crystal; symmetry; case; theory; remark; result; lab value
layered alpha-lithium metaaluminate; -; (11-20) surface plane, 4.2 Å thick; rigid-ion Morse (force field); -; surface energy per unit area 2.7 J/m²; -
orthorhombic tridymite (SiO2); C2221; (110) surface, 4.4 Å film; r2SCAN+rVV10; doubtful: it includes the strain energy of another functional's geometry; surface energy per unit area 0.7 J/m²; SiO2 (amorphous): mean surface energy = 0.259 J/m² (296 K, surface in air, HF solution calorimetry)
PdAu; -; (110)-oriented film, film thickness ~10 Å, {100}-oriented with respect to the parent cubic axes; LDA; -; electron work function 5.7 eV; -
alpha-PbO2-type titania; -; (100) surface plane, 6.9 Å thick; GLLB-SC; -; computed Eg^dir 4.633 eV; bulk TiO2 (anatase, I41/amd): smallest direct gap = 3.98 eV (experiment quoted from earlier work)